Simulation summary

Compound  Space group  Case  measured  Functional  Remark  Result
SiGe4  R-3m, No. 166  under biaxial strain of +2% in the (11-20) plane  -  Tersoff (force field)  -  volume per atom 23 Å³/atom
CuSi2  Fm-3m, No. 225  -  -  GGA-PBEsol  without LO-TO splitting  highest Γ-point phonon frequency 238 cm^-1
Fe2PtPdNi2  P4/mmm, No. 123  -  -  SCAN  -  calculated VBM–CBM gap 0.0 eV
SnGeO3  R-3, No. 148  [11-20] axis strained by +2%, remaining dimensions unchanged  -  HSE  -  calculated VBM–CBM gap 2.9 eV
Cu3VS4  I-42m  -  -  r²SCAN  -  enthalpy of formation -0.6 eV/atom
Y4Ga3Sn  Pmm2  -  -  vdW-DF-C09  -  average DOS within approximately ±0.2 eV of the Fermi level 0.773 states/eV per atom
87R-SiC  R3m  -  volume 10.34 Å³/atom (diffraction)  PET-OMat-S+D3(BJ) (machine-learned potential)  -  volume per atom 10 Å³/atom
ZnCdBi8  P-1, No. 2  -  -  SCAN+rVV10  doubtful  average DOS within approximately ±0.2 eV of the Fermi level 0.337 states/eV per atom
B5AlN4P2  R3, No. 146  under biaxial strain of -1% in the (0001) plane  -  PBE0  -  calculated minimum direct energy gap 4.299 eV
Bi2Ge3O9  P63/m  -3.6% biaxial strain in the (11-20) plane, other dimensions held  -  r2SCAN+D3(BJ)  -  nearest-neighbor distance averaged over all atoms 1.785 Å; minimum distance from O to its nearest neighbors 1.716 Å; distance from oxygen to the furthest atom in its first coordination sphere 1.790 Å
Sc9Al3N2  P-3m1, No. 164  +3% (0001) biaxial strain, out-of-plane dimension fixed  -  GGA-PBEsol  -  calculated VBM–CBM gap 0.0 eV
hexagonal tungsten carbide  P-6m2, No. 187  -  formation enthalpy -9.67 kcal/mol (α, 298.15 K)  HSE  -  enthalpy of formation -0.2 eV/atom
MgCN2  R-3m  -1% biaxial strain in the (11-20) plane  -  r²SCAN  -  harmonic mean of the directional hole effective masses 1.176 m_e; E_strained − E_unstrained 2.082 meV per atom; average in-plane normal stress (+ tensile, − compressive) -3.104 GPa
Ti3Pd5  P4/mmm, No. 123  at 20 GPa  -  r²SCAN  -  volume per atom 14 Å³/atom
RbFeGaF6  P312, No. 149  strained +2.4% in shear between [0001] and [1-100]  -  PBEsol+SOC  -  maximum spin magnetic moment on a single atom 3.648 Bohr magnetons; maximum absolute m_orb over all atomic sites 0.023 Bohr magnetons
Mg2Hg2SSe3  R3m, No. 160  -  -  HSE  -  enthalpy of formation -0.9 eV/atom
Cd5Hg2Te7  R3m  -  -  Stillinger-Weber (force field)  -  volume per atom 34 Å³/atom
Zn2TiO4  P4322  -1.5% biaxial strain in the (001) plane  unstrained Zn2TiO4 (cubic inverse spinel, Fd-3m): optical gap 3.44 eV (direct Tauc plot, phase assigned within multiphase powder, diffuse reflectance Tauc plot)  r²SCAN  -  calculated VBM–CBM gap 2.7 eV
Ge8SiC7  P3m1, No. 156  -  -  rVV10  -  average DOS within approximately ±0.4 eV of the Fermi level 0.243 states/eV per atom
TiPdSi2  P4/mmm, No. 123  under biaxial strain of -1% in the (001) plane  -  DFT-LDA  -  average DOS within approximately ±0.2 eV of the Fermi level 0.454 states/eV per atom; mean carrier speed at the Fermi energy 4.407 10⁵ m/s; E_strained − E_unstrained 2.010 meV per atom; average in-plane normal stress (+ tensile, − compressive) -2.473 GPa
cadmium cyanamide (CdCN2)  R-3m, No. 166  -  -  MACE-MPA-0 (machine-learned potential)  -  elastic stiffness coefficient c44 17.13 GPa; Poisson's ratio ν_H in the Hill approximation 0.381; longitudinal sound speed in the polycrystalline material 5.118 km/s; polycrystalline shear wave velocity 2.246 km/s; elastic-constant Debye temperature T_D 315.1 K
WSi  P213, No. 198  ε_[111] = +3%, uniaxial  -  r²SCAN  -  average DOS within approximately ±0.2 eV of the Fermi level 0.560 states/eV per atom; E_strained − E_unstrained 13.69 meV per atom; tension-positive uniaxial stress 10.12 GPa
MgBeSi2P4  I-4, No. 82  -  -  r²SCAN  -  enthalpy of formation -0.4 eV/atom
TaNb3Mo3Al  R3  +1.5% biaxial strain in the (11-20) plane  -  r²SCAN  -  volume per atom 17 Å³/atom
Y2Si2Se7  C2/m, No. 12  -  -  mBJ  -  harmonic mean of the directional hole effective masses 0.723 m_e
NbIr2Co  Cmcm  -  -  HSE  -  calculated VBM–CBM gap 0.0 eV
C14H12N2Se4  P-1, No. 2  at 2 GPa  -  r2SCAN+rVV10  -  harmonic mean of the directional hole effective masses 2.253 m_e
Zr6RuRh  I4/mmm, No. 139  under biaxial strain of -2.4% in the (001) plane  -  GGA-PBEsol  -  average DOS within approximately ±0.2 eV of the Fermi level 0.927 states/eV per atom; E_strained − E_unstrained 13.48 meV per atom; average in-plane normal stress (+ tensile, − compressive) -4.460 GPa
MgPb3Se2Te2  R3m, No. 160  -  -  GGA-PBEsol  -  harmonic mean of the directional hole effective masses 0.145 m_e
Cs2LiAlH6  Fm-3m, No. 225  -  -  r²SCAN  -  enthalpy of formation -0.3 eV/atom
wurtzite aluminum nitride  P63mc, No. 186  strained +1.5% in shear between [1-100] and [11-20]  -  PBEsol+D3(BJ)  -  CBM effective mass 0.30 m_e
SnGe4Se3Te2  I4mm, No. 107  under biaxial strain of +1% in the (110) plane  -  r²SCAN  -  harmonic mean of the directional hole effective masses 0.139 m_e; E_strained − E_unstrained 1.627 meV per atom; average in-plane normal stress (+ tensile, − compressive) 1.112 GPa